Q: What does DFT-HSE06 give for a (110)-oriented surface of InCuTe<sub>2</sub> [I-42d, #122] (6.5 Å thick)?
A: The computed energy gap is 0.91 eV.
When bulk InCuTe2 (I-42d) is measured, the band gap is 0.95 eV.

Q: What does WC give for In<sub>4</sub>Au [Ccce, #68]?
A: The computed energy gap is 0.00 eV.

Q: What does DFT-HSE06 give for Co2Br5Cl [Amm2]?
A: The computed energy gap is 2.17 eV.

Task: estimate the RPBE result for a (001)-oriented surface of orthorhombic PtSi [Pnma, #62] (12.0 Å thick).
Answer: computed energy gap 0.00 eV
Measurements on bulk PtSi (B31, Pnma) find a band gap of 0 eV (a metal, no gap).

Q: What does HSE06@PBE give for MoHfAl<sub>2</sub>O<sub>8</sub> [Cm, #8]?
A: The computed energy gap is 3.34 eV.

Task: estimate the DFT-PBE result for GeSiO<sub>4</sub> [Pc, #7].
Answer: computed energy gap 4.03 eV

Q: What does RPBE give for a (10-10)-oriented surface of wurtzite AlN (8.1 Å thick)?
A: The computed energy gap is 2.60 eV.
In the lab, bulk AlN (2H, P63mc) shows a band gap of 6.2 eV (300 K).

Q: What does HSE06@PBE give for Zn3CdHg2S6 [P1]?
A: The computed energy gap is 1.93 eV.

Task: estimate the HSE06@PBE result for Al6SbP2As3 [P31m].
Answer: computed energy gap 2.30 eV

Task: estimate the DFT-PBE result for Heusler SnFe<sub>2</sub>Ti.
Answer: computed energy gap 0.00 eV

Q: What does rev-vdW-DF2 give for RuPd2Bi3 [R-3c]?
A: The computed energy gap is 0.00 eV.

Task: estimate the DFT-PBE result for a (110)-oriented surface of TaTiSi<sub>4</sub> [C2/m, #12] (6.9 Å thick).
Answer: computed energy gap 0.00 eV

Task: estimate the DFT-PBEsol result for the (11-20) surface of MgHgZnTe3 [P3m1] (9.0 Å film).
Answer: computed energy gap 1.42 eV

Q: What does r2SCAN+D3(BJ) give for a (100)-oriented surface of Cd<sub>3</sub>SeS<sub>2</sub> [Imm2, #44] (8.4 Å thick)?
A: The computed energy gap is 1.99 eV.

Task: estimate the DFT-PBEsol result for a (11-20)-oriented surface of NiCoIrSi<sub>6</sub> [P3m1, #156] (7.7 Å thick).
Answer: computed energy gap 0.00 eV

Task: estimate the DFT-r2SCAN result for the (010) surface of Ca2In [Pnma] (10.6 Å film).
Answer: computed energy gap 0.00 eV